Computed values

YbOCl [R-3m] (at 2 GPa) was studied in rVV10, where its lowest optical phonon frequency at Γ (imaginary shown as negative) equals 73.91 cm-1.
CdZn5Se6 [P3m1] was studied in r²SCAN, where its lowest optical phonon frequency at Γ (imaginary shown as negative) equals 27.92 cm-1, its average κ_L at 300 K equals 7.739 W/m-K, its phonon thermal conductivity κ_ph in the plane normal to c at 300 K equals 8.978 W/m-K and its average lattice thermal conductivity of the isotopically pure crystal at 300 K equals 8.066 W/m-K. In the lab, CdZn5Se6 (alloy, F-43m) shows a thermal conductivity of 3.946 W/(m K) (295 K, photopyroelectric diffusivity and effusivity).
Within MACE-MPA-0 (machine-learned potential), Ti3Ru3C2N4 [P3m1] is found to have a lowest optical phonon frequency at Γ (imaginary shown as negative) of -86.35 cm-1.
Within PBEsol, YScIn2N4 [P4mm] (ε_biax = -2% in the (001) plane) is found to have a lowest optical phonon frequency at Γ (imaginary shown as negative) of 104.3 cm-1.
ordered AlSe0.75S0.25 [Cm] was studied in rVV10, where its lowest optical phonon frequency at Γ (imaginary shown as negative) equals 67.42 cm-1.
Pd2Au [I4/mmm] was studied in HSE06, where its lowest optical phonon frequency at Γ (imaginary shown as negative) equals 91.46 cm-1.
Within PBEsol, ZnGaPS [R3m] is found to have a lowest optical phonon frequency at Γ (imaginary shown as negative) of 73.45 cm-1, a one-third of the trace of the high-frequency dielectric tensor of 8.192, an average κ_L at 300 K of 34.07 W/m-K, a phonon thermal conductivity κ_ph in the plane normal to c at 300 K of 32.88 W/m-K, an average lattice thermal conductivity of the isotopically pure crystal at 300 K of 35.82 W/m-K and a long-wavelength refractive index n_∞ averaged over polarisation directions of 2.862.
ordered Si0.5Ge0.5 [P-6m2] (shear strain of +3.6% between the [0001] and [11-20] directions) was studied in PET-OMat-S (machine-learned potential), where its lowest optical phonon frequency at Γ (imaginary shown as negative) equals 65.85 cm-1.